Computed values

Crystal & Symmetry & Case & experimental value & Functional & Remark & Highest-frequency Γ mode without LO–TO splitting [1/cm] \\
\hline
Ga$_2$Si$_2$O$_7$ & C2/m, #12 & lattice parameters set to Al$_2$Si$_2$O$_7$ values & - & r2SCAN+D3(BJ) & without LO-TO splitting & 1299 \\
MgZrNi2 & Fm-3m & - & - & r2SCAN & without LO-TO splitting & 301 \\
CuF$_3$ & P6$_3$22, #182 & biaxial ε$_∥$ = -2%, (10-10) plane & - & PET-MAD-S 1.6 (machine-learned potential) & without LO-TO splitting & 552 \\
C15 NbCr$_2$ & - & biaxial ε$_∥$ = +1.5%, (001) plane & - & AM05 & without LO-TO splitting & 406 \\
FePtRhGe & F-43m, #216 & - & - & SevenNet-0 (machine-learned potential) & without LO-TO splitting & 184 \\
LuInN$_2$ & I4$_1$/amd, #141 & - & - & r2SCAN & without LO-TO splitting & 512 \\
Bi2WO6 & Aea2 & -0.75% uniaxial strain along [010] & unstrained Bi2WO6 (orthorhombic Aurivillius, Pca21): highest zone-centre phonon 816 cm⁻¹ (powder, 300 K, Raman) & PBEsol & without LO-TO splitting & 970 \\
RuAgZnSn & F-43m, #216 & - & - & r2SCAN & doubtful: differences from other cells or methods may come from unequal k-meshes, smearings or other settings; without LO-TO splitting & 169 \\
La$_2$S$_3$ & C2/c, #15 & - & - & r2SCAN & without LO-TO splitting & 291 \\
Zr$_5$NbAu$_2$ & P-4m2, #115 & - & - & HSE06 & without LO-TO splitting & 266 \\
Y$_2$Ni$_2$GeSi & P-6m2, #187 & - & - & PBEsol & without LO-TO splitting & 324 \\
CaCu$_2$SiS$_4$ & I-42m, #121 & ε_[100] = -0.8%, uniaxial & - & r2SCAN & without LO-TO splitting & 515 \\